DFT results

Within PBE+D3(BJ), cinnabar-type HgSe (in the unit cell of HgS) is found to have a mean NN distance of 2.556 Å and an average Se-site bond length (2 nearest neighbors) of 2.556 Å. HfGeTi2O8 in Pmm2 (biaxially strained by -3% in the (001) plane, cell otherwise fixed) was studied in r2SCAN+rVV10, where its average electron effective mass equals 3.17 m₀. TiTaRuCu in F-43m was studied in MACE-MPA-0 (machine-learned potential), where its elastic tensor component C11 equals 177.3 GPa, its elastic tensor component C12 equals 188.6 GPa and its elastic tensor component C44 equals 58.38 GPa. Within PBEsol, SnTiSr2O6 in I4/m (-0.8% axial strain in the [001] direction) is found to have an average transverse strain of 0.244 %. Within PET-OMat-S (machine-learned potential), CoFeMn2 in Pmm2 is found to have an E_form of 0.01 eV atom⁻¹. Al2GaSb3 in Cc was studied in PBEsol, where its relative energy vs. Imm2 ordering equals -0.069 meV per atom. Within PBE, YGaLuN3 in Imm2 is found to have an average electron effective mass of 0.35 m₀. SnZnAs2 in R3m was studied in PBE+D3(BJ), where its cell volume per atom equals 25.5 Å^3/atom. In the lab, SnZnAs2 (I-42d) shows a volume of 25.04 Å³/atom (diffraction). Within WC, WNb3O8 in Cmmm ((100) plane strained biaxially by +1.5%) is found to have a near-Fermi-level density of states (DOS, window half-width ≈ 0.4 eV) of 0.481 states/eV per atom. TiAl3-type Ga3Nb (pressure: 10 GPa) was studied in PBE, where its calculated energy gap equals 0.00 eV. Within SevenNet-l3i5+D3(BJ) (machine-learned potential), CSi3O8 in P3m1 is found to have a cell volume per atom of 15.2 Å^3/atom. Within PBEsol, YScGaN3 in P3m1 is found to have a low-frequency dielectric constant of 50.5.